Calculated properties

compound	space group	case	experimental value	theory	calculated widest band gap in the vicinity of the Fermi level [eV]	calculated energy separation between the highest filled and lowest empty states [eV]
TiSn4S5Se5	P3m1	-	-	vdW-DF3-opt2	0.251	0.251
Rb2Si2Se5	C2/c	neutral vacancy on the Se sublattice (site 3 of 6), 36-atom simulation cell	-	HSE06 hybrid DFT	3.468	3.468
In3PAs2	P3m1	-	In3PAs2 (alloy, F-43m): band gap = 0.7 eV (0 K, transmission edge and photoluminescence)	HISS	0.968	0.968
Ca5As4P4	C2/m	-	-	GW (G0W0 from PBEsol)	1.707	1.707
CsCdBiBr6	P312	Hg substituting for Cd, substituted fraction x = 1/6	-	HSE06 hybrid DFT	3.721	3.721
MgLa2SnO6	R-3	-	-	r2SCAN meta-GGA	4.989	4.989
Cs5AgBr4	I4/mmm	-	-	HSE06 hybrid DFT	2.018	2.018
LaLuAl2O6	Imm2	neutral vacancy on the Lu sublattice, 40-atom simulation cell	-	SCAN	4.816	0.000